DFT results

RuSb (Pnma), (101)-oriented surface by r²SCAN → work function Φ 4.69 eV
rutile-type ruthenia, (100)-oriented surface by PBEsol → work function Φ 5.65 eV [experiment: RuO2 (P42/mnm): work function = 5.1 eV]
HfFeGaH (P4/nmm), (001) surface by PBEsol → work function Φ 4.13 eV
NiGaAl (F-43m), (110)-oriented surface, ISPIN = 1 by r²SCAN → work function Φ 4.62 eV
V$_8$WGe (R-3m), (11-20)-oriented surface by r²SCAN → work function Φ 4.63 eV
TcAs$_4$ (P-1), (001)-oriented surface by r²SCAN → work function Φ 5.09 eV
V$_2$Fe$_2$C$_3$ (C2/m), (20-3)-oriented surface by r²SCAN → work function Φ 4.49 eV
VMn$_7$C (P4/mmm), (111)-oriented surface by r²SCAN → work function Φ 4.16 eV
HfTi$_2$C$_3$ (Immm), (103)-oriented surface by r²SCAN → work function Φ 4.39 eV
LuMn2Al4 (I4/mmm), (321) surface by r²SCAN → work function Φ 3.90 eV
InSn$_2$Sb (Pmmn), (101)-oriented surface by r²SCAN+rVV10 → work function Φ 4.43 eV
ScNi$_2$Pd$_4$ (Cmmm), (171)-oriented surface by r²SCAN → work function Φ 4.52 eV
vanadium dihydride (I4/mmm), (101)-oriented surface by r²SCAN → work function Φ 4.30 eV
Ti$_4$MnIn$_2$Al (P4/mmm), (201)-oriented surface by r²SCAN → work function Φ 4.16 eV
nickel ditelluride (Fd-3m), (100)-oriented surface, ISPIN = 1 by r²SCAN+rVV10 → work function Φ 4.92 eV [experiment: NiTe2 (P-3m1): work function = 4.5 eV (single crystal, (0001) face, 300 K, low-energy cutoff in two-photon photoemission)]
Fe3Ge (Pm-3m), (111) surface by r²SCAN+rVV10 → work function Φ 4.72 eV
Ru$_4$O$_9$ (C2/c), (100)-oriented surface by r²SCAN → work function Φ 6.53 eV
Hf$_2$Ni$_9$Sn (P-3m1), (20-21)-oriented surface, ISPIN = 1 by PBEsol → work function Φ 4.70 eV
VNiGe (Pnma), (112)-oriented surface, ISPIN = 1 by PBEsol → work function Φ 4.80 eV
Nb2V5CrBeB4 (P4/mcc), (102) surface, no spin by r²SCAN → work function Φ 4.20 eV
Mn$_4$Co (R-3m), (20-25)-oriented surface by r²SCAN → work function Φ 3.63 eV
CaCo$_4$N$_4$ (I4/m), (120)-oriented surface by r²SCAN → work function Φ 3.78 eV
LuRu$_2$Sn (Fm-3m), (311)-oriented surface by r²SCAN → work function Φ 3.49 eV
Mo$_3$Fe (Pm-3n), (210)-oriented surface by PBEsol → work function Φ 4.50 eV
HfW$_4$C$_5$ (P6$_3$/mmc), (10-10)-oriented surface by r²SCAN → work function Φ 4.54 eV
La$_2$Th$_3$ (I4/mmm), (110)-oriented surface by r²SCAN+rVV10 → work function Φ 3.16 eV
Nb2Fe (P-3m1), (10-14) surface by r²SCAN → work function Φ 3.85 eV
ZrMnPd$_6$ (P4/mmm), (113)-oriented surface by r²SCAN → work function Φ 4.50 eV
MnRhB (Pnma), (011)-oriented surface by r²SCAN → work function Φ 3.88 eV
TiWMn2 (Fm-3m), (211) surface, no spin by r²SCAN → work function Φ 3.88 eV
CsCl-type MgAu, (211)-oriented surface by r²SCAN → work function Φ 3.94 eV
MnCo$_3$Ga$_8$ (P4/mmm), (221)-oriented surface by r²SCAN → work function Φ 4.49 eV